Measurements on NaO4I (I41/a) at ambient pressure find a highest zone-centre phonon of 847.3 cm⁻¹ (powder, 293 K, Raman). Within DFT (PBE), scheelite-type NaO4I (I41/a) (at 3 GPa) (remark: without LO-TO splitting) is found to have a maximum zone-center phonon frequency (no LO-TO splitting) of 807 cm-1.
YSi$_2$NbO$_8$ (I$\bar{4}$) was studied in PBE0, where its calculated band-gap energy equals 4.99 eV.
HfAg$_3$ (P6$_3$/mmc) was studied in PET-OMat-S (machine-learned potential), where its bulk modulus K equals 104 GPa.
Cu$_4$NH (P$\bar{4}$3m) (under biaxial strain of -1.2% in the (001) plane) was studied in PET-OMat-S (machine-learned potential), where its lowest ω$_{opt}$(Γ) (< 0 if imaginary) equals 63.22 cm-1.
Within DFT (PBE), Fe4MnNi2 (R-3m) (remark: doubtful) is found to have a magnetic moment of 1.91 Bohr magnetons per atom.
Sn$_2$PbSi (R3m) (+2% strain applied along the [0001] axis) was studied in r2SCAN+D3(BJ), where its electronic DOS in a window of about ±0.2 eV centered on the Fermi energy equals 0.102 states/eV per atom.
ScGaAl$_2$N$_4$ (Pm) was studied in MACE-MPA-0 (machine-learned potential), where its lowest ω$_{opt}$(Γ) (< 0 if imaginary) equals 132.3 cm-1.
ZnCdIn$_4$Se$_8$ (C2) (+1% strain applied along the [001] axis) was studied in r2SCAN meta-GGA, where its lattice parameter a equals 8.254 angstrom, its lattice parameter b equals 11.61 angstrom, its c lattice constant equals 8.339 angstrom, its ρ$_{calc}$ equals 5.271 g/cm3, its avg. NN distance r$_{NN}$ equals 2.565 angstrom and its minimum first-shell distance around Se equals 2.489 angstrom.